Simulation summary

ZnAlAsSe (space group R3m, #160) was studied in PET-OMat-S (machine-learned potential), where its volume equals 23.6 Å³ per atom. As measured, GeO2 (P3121) has a volume of 13.53 Å³/atom (diffraction). Within WC, α-quartz GeO2 is found to have a volume of 13.2 Å³ per atom. Within optPBE-vdW, Ge2Bi2S5 (space group P-3m1) is found to have a hole mass (harmonic mean over directions) of 0.434 m_e and a median energy of the optical transitions of 2.728 eV. Within PET-OMAD-S+D3(BJ) (machine-learned potential), MgHg5SeTe5 (space group P3m1, #156) (-1.5% uniaxial strain along [1-100]) is found to have an energy relative to the unstrained cell of 0.632 meV/atom and a uniaxial stress, positive in tension of -0.422 GPa. Pb4Si7C (space group P3m1) was studied in DFT (PBEsol), where its energy of formation equals 0.69 eV per atom. GaAl3BAs5 (space group R3m, #160) (R3m order with 21% unlike pairs) was studied in DFT (r2SCAN), where its hole mass (harmonic mean over directions) equals 0.209 m_e and its energy relative to the R3m order with 14% unlike pairs equals 5.703 meV/atom. GeTeF6 (space group R-3, #148) (at 10 GPa) was studied in DFT (r2SCAN), where its mean electron mass equals 0.87 electron masses. Within DFT (r2SCAN), Y2Ni2Si (space group Immm, #71) is found to have a density of states within about 0.2 eV of the Fermi level of 0.678 states/eV per atom. CuAu-ordered InGaP2 (space group P-4m2, #115) (on the lattice of InAlP2) was studied in DFT (r2SCAN), where its mean distance to the nearest neighbour equals 2.427 Å and its mean distance from the Ga site to its 4 nearest neighbours equals 2.392 Å. Within r2SCAN+D3(BJ), C2H9N5S7 (space group P-1, #2) (remark: doubtful) is found to have a mean electron mass of 3.03 electron masses. Within DFT-LDA, YbFe2Ge2 (space group I4/mmm) (spins ferromagnetic) is found to have a net moment of 0.61 μB per atom. Within optB88-vdW, Ge2Ga2Te5 (space group P-3m1, #164) (remark: doubtful: it includes the strain energy of another functional's geometry) is found to have an energy of formation of -0.13 eV per atom. Within DFT (r2SCAN), HfTa3V4 (space group Cmmm, #65) is found to have a volume of 16.2 Å³ per atom. Within PET-MAD-S 1.6 (machine-learned potential), HfPtGe (space group P-62m, #189) is found to have an energy of formation of -0.91 eV per atom. Within DFT-LDA, UCoP2 (space group P4/nmm, #129) (+1% uniaxial strain along [001]) (remark: doubtful) is found to have an energy relative to the unstrained cell of 0.884 meV/atom and a uniaxial stress, positive in tension of 0.512 GPa. InAl3As3Bi (space group Amm2) was studied in PBEsol+D3 (remark: doubtful: it includes the strain energy of another functional's geometry), where its energy of formation equals -0.22 eV per atom. Sn2NbVO8F2 (space group Cm, #8) was studied in AM05 (remark: doubtful: it includes the strain energy of another functional's geometry), where its energy of formation equals -2.14 eV per atom. Ta2WGe2 (space group P4/mbm, #127) (-1.5% biaxial strain in the (001) plane) was studied in DFT (r2SCAN), where its strain normal to the (001) plane equals 1.675 %. CsCuF6 (space group R-3, #148) was studied in DFT (PBEsol), where its calculated smallest direct gap equals 0.770 eV. Within DFT (r2SCAN), Ge3SbO4F3 (space group R3, #146) is found to have a calculated band gap of 2.88 eV. ZrTaMo4 (space group Cmmm, #65) (+1.2% shear strain between [010] and [001]) was studied in DFT (PBEsol), where its density of states within about 0.2 eV of the Fermi level equals 0.538 states/eV per atom, its energy relative to the unstrained cell equals 0.587 meV/atom and its shear stress equals 0.983 GPa. Within hybrid DFT (HSE06), CsMg2Zn2As3 (space group Pmmm, #47) (remark: doubtful: it includes the strain energy of another functional's geometry) is found to have an energy of formation of -0.61 eV per atom. Within vdW-DF-C09, SrCa3Po4 (space group Pm-3m, #221) is found to have a volume of 35.0 Å³ per atom. TaSn3S2Se6 (space group P3m1) (at 3 GPa) was studied in r2SCAN+D3(BJ), where its lattice constant a equals 3.665 Å, its lattice constant c equals 23.41 Å, its density equals 6.555 g/cm³, its mean distance to the nearest neighbour equals 2.617 Å, its shortest distance from Sn to its first shell of neighbours equals 2.569 Å and its longest distance from Sn to its first shell of neighbours equals 2.662 Å. CuBi2S3F (space group P21/m, #11) (+1% uniaxial strain along [010]) was studied in DFT (r2SCAN), where its calculated smallest direct gap equals 0.220 eV. Within EAM (force field), CoAl5 (space group P4/mmm, #123) is found to have a volume of 15.7 Å³ per atom. C8H20Cu2I2N4S4 (space group P-1) (at 1 GPa) was studied in DFT-LDA (remark: doubtful: the cell may not be fully relaxed), where its calculated smallest direct gap equals 2.059 eV. As measured, unstrained Fe3Sn (P63/mmc) has a saturation moment per atom of 1.7 μB (single crystal, 2 K, SQUID magnetometry). Fe3Sn (space group P63/mmc) (+1% biaxial strain in the (10-10) plane) was studied in DFT-LDA, where its net moment equals 1.57 μB per atom. Within WC, Ta3Ru2CN4 (space group P3m1, #156) is found to have a density of states within about 0.2 eV of the Fermi level of 0.689 states/eV per atom. Hf2ZrGe2 (space group P4/mbm, #127) was studied in DFT (r2SCAN), where its volume equals 19.0 Å³ per atom. Ca2ZnNSb (space group P21/m, #11) was studied in MGGAC, where its hole mass (harmonic mean over directions) equals 0.254 m_e. CdAl2Te4 (space group P-42m, #111) was studied in DFT (r2SCAN), where its calculated band gap equals 1.91 eV.